Computed values

compound, space group, method, result, experiment
SeOCl2, P21, r2SCAN+D4, formation energy per atom -0.58 eV/atom, -
tetragonal Ga5MnSc, "P4/mmm, #123", r²SCAN, net magnetization 0.00 μB/atom, -
cubic Cl3NiRb, "Pm-3m, #221", r²SCAN, net magnetization 0.00 μB/atom, -
orthorhombic O2W, "Pmn21, #31", r²SCAN, net magnetization 0.00 μB/atom, -
beta-GeN2Sr2, -, r2SCAN+rVV10, modulus of rigidity (G) 40 GPa; elastic modulus 100 GPa, -
hexagonal I12La2Sr3, "P6/m, #175", r2SCAN+rVV10, net magnetization 0.00 μB/atom, -
trigonal F9MnScZr, "P3m1, #156", GGA-PBEsol, formation energy per atom -3.43 eV/atom, -
monoclinic AgBr6KPd, "P21, #4", r2SCAN+rVV10, net magnetization 0.00 μB/atom, -
orthorhombic CLaMn2Si, "Cmcm, #63", r²SCAN, formation energy per atom -0.40 eV/atom, -
CoReF6, R-3, r²SCAN, net magnetization 0.00 μB/atom, -
tetragonal FeNa3O4, "I-42m, #121", r2SCAN+U, ρ 2.68 g/cm^3, -
orthorhombic B2CoFeNb2, "Pmc21, #26", r²SCAN, formation energy per atom -0.50 eV/atom, -
orthorhombic CaO3Sn, -, r²SCAN, ρ 5.55 g/cm^3; E_hull (compound itself excluded from the hull) -24 meV/atom; cohesion energy 5.27 eV/atom, "density 5.572 g/cm³ (perovskite type, X-ray cell volume)"
hexagonal BrO3Sr2Tl, "P-6m2, #187", r²SCAN, energy required to liberate one O2 molecule 2.77 eV per molecule; first-step weight loss due to O2 release 3.2 %, -
PbP2O6, P-1, r2SCAN+rVV10, ρ 4.85 g/cm^3, PbP2O6 (amorphous): density 5 g/cm³ (melt-quenched glass)
monoclinic AuF4Rb2, "P21/c, #14", GGA-PBE, net magnetization 0.14 μB/atom, -
rhombohedral Cr7O12, "R3c, #161", r2SCAN+U, net magnetization 0.95 μB/atom, -
cubic NbTi, "Fd-3m, #227", GGA-PBE, K0 132 GPa, -
tetragonal CsI6RbSn, "P-4n2, #118", r2SCAN+rVV10, volume 42.7 Å³ per atom, -
monoclinic O5SeU, "P21/m, #11", HSE, computed min. direct gap 4.19 eV, -
orthorhombic LuNi2, "Imma, #74", r²SCAN, volume 15.5 Å³ per atom, LuNi2 (Fd-3m): volume 14.69 Å³/atom (diffraction)
hexagonal Co3Mg2Ni, "P63/mmc, #194", r²SCAN, volume 13.1 Å³ per atom, -
hexagonal Be2Co3Hf, "P6/mmm, #191", GGA-PBE, ρ 9.15 g/cm^3; E_hull (compound itself excluded from the hull) 1 meV/atom; cohesion energy 5.15 eV/atom; DOS at the Fermi level 0.99 per eV per atom, -
monoclinic GaLiMg4O6, "C2/m, #12", HSE, computed band gap Eg 6.12 eV, -